D023 zirconium trialuminide, based on the r2SCAN crystal structure by RPA (remark: from hcp Zr) => energy of formation -0.5 eV per atom [expt.: formation enthalpy -206 kJ/mol (at 298 K, by solution calorimetry)]
C [Fd-3m] by BEEF-vdW => volume 6 Å³ per atom [expt.: volume 5.67 Å³/atom (diffraction)]
bismite (bismuth sesquioxide) by PBE+D3 => lattice constant a 5.888 Å, lattice constant b 8.119 Å, lattice constant c 7.466 Å, cell angle β 112.36 degrees [expt.: a = 5.849, b = 8.164, c = 7.504 Å (alpha, monoclinic, 300 K, synchrotron powder XRD, on the paper's own axes)]
211 MAX phase chromium aluminium carbide by vdW-DF3-opt2 => bulk modulus 183 GPa [expt.: bulk modulus 138 GPa (polycrystal, ultrasonic speeds of sound)]
iridium disulphide [Pnma], based on the r2SCAN crystal structure by B3LYP => calculated band gap 1.6 eV [expt.: optical gap 0.9 eV (298 K)]
alabandite (manganous sulfide) by revTPSS => energy of formation -0.6 eV per atom [expt.: formation enthalpy -214 kJ/mol, or -1.11 eV/atom (298 K, thermochemical tables)]
rocksalt tantalum(IV) carbide [Fm-3m] by r2SCAN+rVV10 => cohesive energy 8.75 eV per atom [expt.: cohesive energy 8.46 eV per atom (NaCl type)]
cotunnite-type PbBr2 [Pnma] by HSE06, corrected for spin-orbit coupling => calculated least direct gap 3.24 eV [expt.: band gap 4.23 eV (from exciton spectrum)]
cubic caesium tin chloride, geometry optimized at the r²SCAN+rVV10 level by DD-RSH-CAM with spin-orbit coupling => calculated least direct gap 1.20 eV [expt.: band gap 2.83 eV (cubic perovskite, powder, 300 K, UV-visible diffuse reflectance)]
antimony telluride iodide [C2/m], geometry optimized at the r²SCAN+rVV10 level by HSE06 with spin-orbit coupling => calculated least direct gap 1.38 eV
α-iron tetraphosphide by r2SCAN meta-GGA => volume 14 Å³ per atom [expt.: FeP4 (C2221): volume 14.13 Å³/atom (diffraction)]
tetragonal scheelite bismuth vanadium tetraoxide by B3LYP => electronic permittivity 5.85
Li2SO4·H2O [P21] by revPBE => static permittivity 6 [expt.: static permittivity 5.6 (298 K, component eps11)]
rocksalt lead monotelluride by DFT (PBEsol) => energy of formation -0.4 eV per atom [expt.: formation enthalpy -68.6 kJ/mol, or -0.355 eV/atom (cubic, 298 K)]
barium nickel tantalate [P-3m1] by r2SCAN+U, corrected for spin-orbit coupling => energy of formation -3.1 eV per atom
cubic dimagnesium germanide by MS2 => calculated least direct gap 1.54 eV [expt.: smallest direct gap 1.64 eV]
fluorite europous fluoride by vdW-DF-cx (remark: the same as its TO mode, since it is a metal in this method) => LO phonon at Γ 174 cm⁻¹ [expt.: zone-centre LO phonon 347 cm⁻¹ (fluorite, 298 K)]
cadmium germanium diphosphide chalcopyrite, based on the r2SCAN crystal structure by B3LYP => calculated band gap 1.9 eV [expt.: band gap 1.8 eV (0 K)]
FeO4Sb2 [P42/mbc] by revTPSS (remark: in its own antiferromagnetic order) => net moment 0.0 μB per atom
α-V2O5 [Pmmn] by vdW-DF2 => calculated band gap 1.8 eV [expt.: optical gap 2.47 eV (orthorhombic alpha-V2O5, powder, UV-Vis absorption)]
hexagonal chromium(I) hydride by AM05 => volume 6 Å³ per atom
niobium tin carbide MAX phase by PBEsol, at 300 K with vibrations, on the crystal relaxed again in that => volume 16 Å³ per atom
manganese(II) aluminate spinel [Fd-3m] by AM05 => spin moment of Mn 3.83 μB [expt.: ordered moment 3.91 μB (cubic, for Mn, 4.2 K)]
zircon-type neodymium orthovanadate by HSEsol (remark: without LO-TO splitting) => top optical phonon 938 cm⁻¹ [expt.: highest zone-centre phonon 871 cm⁻¹ (Raman)]
Na2Ti3O7 [P21/m] by RPBE (remark: the highest of several in any direction) => LO phonon at Γ 891 cm⁻¹
InNaO6Te2 [Pbca] by r2SCAN meta-GGA => lattice constant a 8.309 Å, lattice constant b 13.621 Å, lattice constant c 10.650 Å [expt.: a = 8.265, b = 13.568, c = 10.673 Å (298 K, diffraction, on the paper's own axes)]
diaspore (AlO(OH)) [Pnma] by vdW-DF3-opt2 => energy of formation -2.5 eV per atom [expt.: formation enthalpy -1000 kJ/mol (evaluated fit to measured solubilities and phase equilibria)]
Eu3S9Sb4 [Pnma] by r2SCAN+D3 => lattice constant a 16.245 Å, lattice constant b 3.985 Å, lattice constant c 23.623 Å [expt.: a = 16.495, b = 4.031, c = 23.843 Å (diffraction, on the paper's own axes)]
monoclinic potassium hexafluoroyttrate by RPBE (remark: the highest of several in any direction) => LO phonon at Γ 422 cm⁻¹
Y3Fe5O12 [Ia-3d] by r2SCAN+D4 => calculated least direct gap 1.63 eV [expt.: band gap 2.8 eV]
half-Heusler HfPtSn by vdW-DF3-opt2 => energy of formation -1.0 eV per atom
pyrite-type NiS2 [Pa-3] by OFR2 => volume 15 Å³ per atom [expt.: volume 15.32 Å³/atom (295 K, diffraction)]